compound	space group	system	method	volume [Å³ per atom]	observed
Mg2Cu	Fddd	+1% [010] uniaxial strain	PET-OMat-S (machine-learned potential)	18	unstrained Mg2Cu (Fddd): volume = 18.22 Å³/atom (diffraction)